Calculated properties

Measurements on GaSb (F-43m) find a highest zone-centre phonon of 226 cm⁻¹ (by Raman scattering, on a bulk sample). Within PBE+D3(BJ), wurtzite GaSb [P63mc] (remark: without LO-TO splitting) is found to have a top optical phonon of 228 cm⁻¹.

Within PBEsol, orthorhombic Pb<sub>11</sub>Bi [#25] (uniaxial strain ε = -0.8% along [001]) is found to have a volume of 29.7 Å³ per atom.

cubic Zn<sub>2</sub>Pb [#227] was studied in PBE, where its lowest optical phonon at the zone centre (negative if imaginary) equals 54.89 cm⁻¹.

Within LDA, monoclinic Sn<sub>2</sub>Pt<sub>2</sub>S<sub>7</sub>Se [#8] (uniaxial strain ε = +3% along [100]) is found to have a theoretical band gap of 1.03 eV.

Within PBE, monoclinic TaWMo<sub>2</sub>P<sub>4</sub> [#8] (biaxial ε<sub>∥</sub> = +1%, (100) plane) is found to have a longest distance from Mo to its first shell of neighbours of 2.541 Å and a strain normal to the (100) plane of -0.527 %.

When unstrained CrO3 (Ama2) is measured, the optical gap is 2.0 eV. orthorhombic CrO<sub>3</sub> (chromium trioxide) [#40] (uniaxial strain ε = +3% along [100]) was studied in r2SCAN, where its theoretical band gap equals 2.02 eV.

Measurements on unstrained GeO2 (amorphous) find an optical gap of 5.63 eV. orthorhombic GeO<sub>2</sub> (germanium dioxide) [#56] (biaxial ε<sub>∥</sub> = +3%, (001) plane) was studied in LAK, where its theoretical band gap equals 3.76 eV.

Within rigid-ion Morse (force field), Sc2O3 [R3m] is found to have a lowest optical phonon at the zone centre (negative if imaginary) of 162.5 cm⁻¹.

Within PBEsol, In3BP4 [Pmmm] is found to have a density of 5.261 g/cm³, a mean distance to the nearest neighbour of 2.530 Å, a lattice constant a of 3.042 Å, a lattice constant b of 4.586 Å, a lattice constant c of 10.84 Å and a mean distance from the B site to its 8 nearest neighbours of 2.394 Å.

Within r2SCAN, orthorhombic TaVO<sub>5</sub> [#65] (pressure: 3 GPa) (remark: doubtful: the gap is so narrow that the bands may be crossed or inverted) is found to have a theoretical smallest direct gap of 0.026 eV.

In the lab, unstrained Gd2O3 (Ia-3) shows a volume of 15.80 Å³/atom (293 K, diffraction). hexagonal gadolinium oxide (uniaxial strain ε = -4.5% along [1-100]) was studied in r2SCAN, where its volume equals 14.1 Å³ per atom.

chalcopyrite AgInS2 [I-42d] (+3% biaxial strain in the (110) plane) was studied in PBEsol (remark: doubtful: the gap is so narrow that the bands may be inverted), where its hole mass (harmonic mean over directions) equals 0.169 m_e.

hexagonal Mn<sub>3</sub>Sn [#194] (magnetic ordering: ferromagnetic) was studied in RPBE, where its net moment equals 1.33 μB per atom.

orthorhombic MoGeSi [#26] was studied in PBE, where its theoretical band gap equals 0.00 eV.

monoclinic MgZnO<sub>2</sub> [#8] was studied in rigid-ion Morse (force field), where its energy relative to the Pmc21 order equals 0.674 meV/atom.

cubic Li3Bi [Fm-3m] was studied in PBE+D3(BJ), where its volume equals 17.3 Å³ per atom.

When AlN (P63mc) is measured, the volume is 10.43 Å³/atom (diffraction). Within PBE, layered hexagonal aluminum nitride is found to have a volume of 9.9 Å³ per atom.

In experiments on ZnSnO3 (R-3), a = 5.284, c = 14.091 Å (powder, X-ray diffraction). Within PBEsol, ilmenite-type zinc metastannate [#148] is found to have a lattice constant a of 5.315 Å, a lattice constant c of 14.04 Å, a density of 6.731 g/cm³, a mean distance to the nearest neighbour of 2.033 Å, a shortest distance from Zn to its first shell of neighbours of 2.029 Å and a longest distance from Zn to its first shell of neighbours of 2.284 Å.

Within rev-vdW-DF2, hexagonal NbPF [#187] is found to have an energy of formation of -1.08 eV per atom.

Within MACE-MPA-0 (machine-learned potential), monoclinic PdPt<sub>3</sub>Ge<sub>2</sub>Si<sub>2</sub> [#6] is found to have a shear modulus (Hill average) of 51.91 GPa, a Young's modulus (Hill average) of 140.0 GPa, a Poisson's ratio (Hill average) of 0.348, a longitudinal speed of sound in a polycrystal of 4.373 km/s, a transverse speed of sound in a polycrystal of 2.109 km/s and an elastic Debye temperature of 280.8 K.

B1 indium nitride (uniaxial strain ε = +1.6% along [001]) was studied in PBE (remark: doubtful), where its density of states within about 0.2 eV of the Fermi level equals 0.019 states/eV per atom.

Within PET-OMat-S (machine-learned potential), CoNi2Ge6 [I4/mmm] is found to have a bulk modulus of 119 GPa.

Within PBEsol, trigonal InAlSb<sub>2</sub> [#156] (biaxial ε<sub>∥</sub> = -1%, (0001) plane) is found to have a lattice constant a of 4.425 Å, a lattice constant c of 7.402 Å, a density of 5.097 g/cm³, a mean distance to the nearest neighbour of 2.701 Å, a shortest distance from Sb to its first shell of neighbours of 2.671 Å and a longest distance from Sb to its first shell of neighbours of 2.818 Å.

trigonal C<sub>5</sub>Si<sub>7</sub> [#156] (under +1.8% shear between [1-100] and [0001]) was studied in GFN1-xTB (tight binding), where its density of states within about 0.4 eV of the Fermi level equals 0.149 states/eV per atom, its energy relative to the unstrained cell equals 0.950 meV/atom and its shear stress equals 1.345 GPa.